Crystal & Space group & Case & Method & Remark & Magnetic moment per atom [μB per atom] & measured \\
\hline
FePd3 & C2/m & cell parameters taken from Ni3Fe & DFT (LDA) & - & 0.9 & unstrained FePd3 (Pm-3m): saturation moment per atom 1.09 μB (experimental moment per formula unit) \\
FeMnBr4 & - & two-dimensional structure, in-plane uniaxial ε = +4%, ⊥ shortest lattice translation, other dimensions kept constant & RPBE & - & 1.5 & - \\
MnFeNi6 & P4/mmm & +1.5% biaxial strain in the (100) plane, other dimensions held & DFT-PBEsol & - & 1.2 & - \\
VTi2HfO8 & Cmmm & - & SCAN & - & 0.1 & - \\
TbN & Fm-3m & +0.8% uniaxial strain along [111] & DFT-PBE & - & 3.0 & unstrained TbN (Fm-3m): saturation moment per atom 4.25 μB (low-temperature saturation moment) \\
Mn2Co2MgO8 & Imm2 & - & DFT-r2SCAN & - & 0.5 & - \\
AuBe5-type Ni5Hf & - & under uniaxial strain of +3% in the [110] direction, other dimensions fixed & DFT-PBE & doubtful & 0.1 & - \\
Cr5FeSe3Te3 & P3m1 & - & DFT-PBE & - & 1.5 & - \\
Ho3LaN4 & Pm-3m & cell parameters taken from YHo3N4 & DFT-PBEsol & - & 1.5 & - \\
Sc3PrB4O12 & R32 & - & DFT-HSE06 & - & 0.1 & - \\
RuV2TiO6 & R3 & (0001)-plane biaxial strain: -0.5% & DFT-PBEsol & - & 0.4 & - \\
B2 ZnNi & - & cell parameters taken from NiMn & DFT-PBE & - & 0.0 & - \\